Calculated properties

crystal	space group	case	functional	remark	result	experiment
Ge3SnC4	Pm, monoclinic	-	r2SCAN meta-GGA	-	DOS near E_F (about ±0.2 eV) 0.229 states/eV per atom	-
Zr2PtS6	P-3m1, trigonal	+1% uniaxial strain along [1-100]	r²SCAN+D3(BJ)	-	min. optical phonon freq. at Γ (imag. as negative) 26.89 cm-1	-
AlO	Immm	-	r²SCAN+D3(BJ)-ATM	-	mean atomic volume 12.4 A^3/atom	-
double perovskite barium lutetium tantalate	-	-	DFT-LDA	-	min. optical phonon freq. at Γ (imag. as negative) -85.77 cm-1	-
TiZnGa2	P4/mmm	-	DFT (PBEsol)	-	DOS near E_F (about ±0.2 eV) 0.281 states/eV per atom; mean Fermi velocity ⟨v_F⟩ 6.751 10⁵ m/s; Drude plasma energy ħω_p averaged over directions 5.295 eV; intraband plasma energy for polarisation parallel to the basal plane 5.205 eV; ω_p ∥ c 5.471 eV; mean ρ_0 × λ over crystal directions 13.88 10⁻¹⁶ Ω m²	-
ZrAgAl	I4mm, tetragonal	-	MACE-MPA-0 (machine-learned potential)	-	G_H 45.94 GPa; isotropic Young's modulus in the Voigt–Reuss–Hill (VRH) scheme 120.2 GPa; C11 148.9 GPa; C12 77.48 GPa; C13 88.00 GPa; C33 137.8 GPa	-
CdHgC4N4Se4	I-4, tetragonal	-	r2SCAN meta-GGA	doubtful: two programs disagree under PBEsol	cell length c 4.635 angstrom	a = 11.649, c = 4.513 Å (291 K, diffraction)
VNi2Ga	Fm-3m, cubic	-	DFT-LDA	-	B_0 226 GPa	-